When ordered Cs0.5Rb0.5MgCl3 (space group P-6m2) is calculated with HSE06@PBE, the theoretical E_g is 6.32 eV. Experiment gives unstrained CdGa2S4 (defect chalcopyrite, I-4) a band gap of 3.44 eV (298 K). We ran HSE on cadmium gallium sulfide (CdGa2S4) (space group Fd-3m) (in the CdIn2S4 lattice) and found that its theoretical E_g is 1.61 eV. When BiSbTe3 (space group R3m) ([11-20]–[1-100] shear strain: +1.5%) is calculated with HSE03, the theoretical E_g is 0.28 eV. Measurements on unstrained ZnSnO3 (R-3) find an optical gap of 3.7 eV (at an unstated temperature, by optical absorption). We ran HSE06@PBE on zinc tin trioxide (ZnSnO3) (space group R-3) (in the ZnGeO3 lattice) and found that its theoretical E_g is 4.21 eV. When a sheet of VS2 (+0.75% uniaxial strain along a shortest lattice vector) is calculated with GGA-PBE (remark: doubtful: so small a gap may close between the k-points), the theoretical E_g is 0.05 eV. We ran GGA-PBEsol on Ta3PtSi4 (space group Pm) (biaxially strained by -1% in the (001) plane) and found that its theoretical E_g is 0.00 eV. When MnFeAlAs (space group P21) (+2% uniaxial deformation along [100]) is calculated with WC, the theoretical E_g is 0.00 eV. We ran r²SCAN on MgScAgTl (space group F-43m) and found that its theoretical E_g is 0.00 eV. We ran HSE06@PBE on InGaPAs (space group Pm) and found that its theoretical E_g is 1.04 eV. In experiments on ZrO2 (P42/nmc), the band gap is 5.8 eV (tetragonal). When t-zirconium(IV) oxide is calculated with GW (G0W0@PBE), the theoretical E_g is 5.57 eV. We ran GLLB-SC on Cd3S2Se (space group Cm) and found that its theoretical E_g is 1.94 eV. In the lab, unstrained BaFBr (P4/nmm) shows a band gap of 8.3 eV (excitation spectrum threshold). We ran HSE on PbFCl-type BaFBr (+1.2% uniaxial deformation along [110]) and found that its theoretical E_g is 6.07 eV. As measured, unstrained BaCu2S2 (phase not stated) has a band gap of 2.3 eV. We ran RPBE on beta-BaCu2S2 (+2% uniaxial deformation along [100]) and found that its theoretical E_g is 0.64 eV. In the lab, GaP (P63mc) shows a band gap of 2.19 eV (nanostructure, film, 10 K, photoluminescence excitation). When 2H-gallium monophosphide is calculated with GGA-PBEsol, the theoretical E_g is 1.28 eV. As measured, AgCl (Fm-3m) has a band gap of 3.0 eV. We ran r²SCAN on AgCl (space group P63mc) and found that its theoretical E_g is 1.54 eV. We ran PBE+D3(BJ) on WVAs2Cl2 (space group P-6m2) and found that its theoretical E_g is 0.00 eV. When YCl (space group R-3m) is calculated with r²SCAN+rVV10, the theoretical E_g is 0.00 eV. When MnSnTa2O8 (space group C2/m) (biaxially strained by +2.4% in the (100) plane) is calculated with GGA-PBEsol, the theoretical E_g is 0.96 eV. We ran HSE06@PBE on ordered W0.5Mo0.5S1.5Se0.5 (space group P3m1) (biaxially strained by -1.6% in the (0001) plane) and found that its theoretical E_g is 1.08 eV. In the lab, SnO2 (tetragonal, P42/mnm) shows a band gap of 3.6 eV. We ran AM05 on tin(IV) oxide (SnO2) (space group Fd-3m) and found that its theoretical E_g is 1.64 eV. We ran r²SCAN on Sr2TiFeO6 (space group Fm-3m) (in the Sr2RuFeO6 lattice) and found that its theoretical E_g is 0.00 eV. We ran r²SCAN+rVV10 on a sheet of indium(II) telluride (InTe) (in-plane strain: +2%, biaxial) and found that its theoretical E_g is 1.60 eV. We ran HSE06@PBE on ordered In0.2Ga0.4Al0.4As (space group Cm) and found that its theoretical E_g is 1.50 eV. In the lab, CoGe (P213) shows a band gap of 0 eV (metallic, no gap). When B20 cobalt monogermanide (space group P213) is calculated with AM05, the theoretical E_g is 0.00 eV. When BeCd3O4 (space group P3m1) is calculated with HSE06@PBE, the theoretical E_g is 1.44 eV. We ran r²SCAN on calcium carbodiimide (CaCN2) (space group R-3m) and found that its theoretical E_g is 3.99 eV. When Mn2AuNiSb2 (space group P-62m) is calculated with GGA-PBEsol, the theoretical E_g is 0.00 eV. We ran HSE on a sheet of CrGaS2I2 and found that its theoretical E_g is 1.59 eV. When ordered Ga0.5Al0.5Sb (space group P3m1) is calculated with RPBE, the theoretical E_g is 0.23 eV. When ordered GaSe0.875S0.125 (space group P3m1) (-3.6% biaxial strain parallel to (0001), zero out-of-plane strain) is calculated with PBE+D3, the theoretical E_g is 1.34 eV. We ran rSCAN on ordered PbSn0.75Ge0.25 (space group P-43m) and found that its theoretical E_g is 0.00 eV. When ordered In0.75Ga0.25Sb (space group Cm) (biaxially strained by -0.5% in the (001) plane) is calculated with GGA-PBE, the theoretical E_g is 0.00 eV.